First-principles data

Stillinger-Weber (force field) gives Cd3HgSe3Te (space group P3m1) an elastic constant C44 of 22.60 GPa, an isotropic Poisson ratio (VRH) of 0.287, a polycrystalline longitudinal sound velocity of 3.560 km/s, a vt (polycrystal) of 1.945 km/s and a Debye temperature derived from elastic moduli of 209.9 K. SevenNet-0 (machine-learned potential) gives Mo6PtAl (space group P-4m2) a mean atomic volume of 15.6 Å3/atom. GGA-PBEsol predicts that tantalum nitride (TaN) (space group P6_3/mmc) has a mean atomic volume of 10.4 Å3/atom. Measurements on it find a volume of 9.89 Å³/atom (diffraction). GGA-PBEsol gives Li2NbBiO6 (space group R-3) a computed VBM–CBM gap of 1.46 eV. PET-OMat-S (machine-learned potential) predicts that TiTa2Nb2N5 (space group R-3m) has a minimum optical phonon frequency ω_min at the Γ point (imaginary modes negative) of 68.60 cm⁻¹. PET-OMAD-S (machine-learned potential) predicts that ordered AlAs0.5P0.5 (space group R3m) has a formation enthalpy of -0.49 eV/atom. HSE06@PBE gives ordered Mg0.25Zn0.75O (space group P3m1) ((0001) plane strained biaxially by +1%) a computed VBM–CBM gap of 2.99 eV. Measurements on Mg0.25Zn0.75O (alloy, P63mc) find a band gap of 3.83 eV (film, optical absorption). GGA-PBEsol gives ordered In0.25Ga0.75P (space group R3m) ((0001) plane strained biaxially by +1.5%) a mean atomic volume of 21.9 Å3/atom. LDA predicts that HgGaSSe (space group P-6m2) (at the lattice parameters of InGaSSe) has a computed VBM–CBM gap of 0.00 eV. MACE-MPA-0+D3(BJ) (machine-learned potential) predicts that La2GeBr2 (space group R-3m) (at the lattice parameters of La2GeI2) has an elastic constant C44 of 1.62 GPa and an isotropic Poisson ratio (VRH) of 0.252. RPBE predicts that a sheet of VSSe (remark: doubtful) has a density of states N(E) averaged over approximately EF ± 0.2 eV of 0.443 states/eV per atom and a maximum site-projected spin moment of 0.782 Bohr magnetons. rev-vdW-DF2 predicts that WTaSSe3 (space group P3m1) has a mean atomic volume of 20.6 Å3/atom. r²SCAN predicts that KTiO3 (space group P4mm) has an a of 3.661 Å, a c of 5.555 Å, a crystal density of 3.010 g/cm³ and an average nearest-neighbor distance ⟨dNN⟩ of 2.020 Å. PET-OMAD-S (machine-learned potential) gives ordered Ga3.5Al0.5NAs3 (space group R3) a G_VRH of 46.31 GPa, a VRH Young's modulus of 115.5 GPa, an elastic constant C11 of 146.5 GPa, an elastic constant C12 of 55.82 GPa, an elastic constant C13 of 39.74 GPa and an elastic constant C33 of 126.7 GPa. rev-vdW-DF2 gives molybdenum dioxide (MoO2) (space group P-3m1) a formation enthalpy of -1.76 eV/atom. Measurements on MoO2 (monoclinic, P21/c) find a formation enthalpy of -586 kJ/mol (298 K). PET-OMAD-S (machine-learned potential) predicts that In2Ga3AuAs6 (space group P3m1) has a mean atomic volume of 24.7 Å3/atom. GGA-PBE predicts that TaPbS2 (space group P63/mmc) has a density of states N(E) averaged over approximately EF ± 0.2 eV of 0.314 states/eV per atom. SevenNet-l3i5 (machine-learned potential) predicts that Ba3CdF8 (space group Pm) (ε_[100] = +2.4%, uniaxial) has a strain energy of 1.686 meV per atom and an axial stress under uniaxial loading (tensile positive) of 1.222 GPa. GGA-PBEsol predicts that Tl2Y2S3O (space group Pm) ((001) plane strained biaxially by +1%) has a computed smallest valence-to-conduction band gap at the same k-point of 1.837 eV. HSE06 predicts that a sheet of Sb2SeS2 has an E_vac − E_CBM of 3.46 eV. rVV10 predicts that 2H-WTe2 (space group P63/mmc) (+1.5% uniaxial strain along [1-100], other dimensions held) has a minimum optical phonon frequency ω_min at the Γ point (imaginary modes negative) of 20.09 cm⁻¹. GGA-PBEsol predicts that K2ZnO2 (space group Immm) has an a of 3.098 Å, a unit-cell parameter b of 5.254 Å, a c of 10.70 Å, a crystal density of 3.347 g/cm³ and an average nearest-neighbor distance ⟨dNN⟩ of 2.261 Å. When K2ZnO2 (orthorhombic, Ibam) is measured, the density is 3.36 g/cm³. r²SCAN predicts that defect chalcopyrite cadmium gallium selenide (space group I-4) has an electron effective mass m* of 0.17 m₀. Measurements on it find an electron mass of 0.14 m_e (single crystal, 13 K, analysis of measured exciton spectra). revPBE gives MoCoSi (space group F-43m) a density of states N(E) averaged over approximately EF ± 0.2 eV of 1.244 states/eV per atom, a ⟨vF⟩ of 1.912 10⁵ m/s, a near-EF spin polarization of 46.83 % and a maximum site-projected spin moment of 0.326 Bohr magnetons.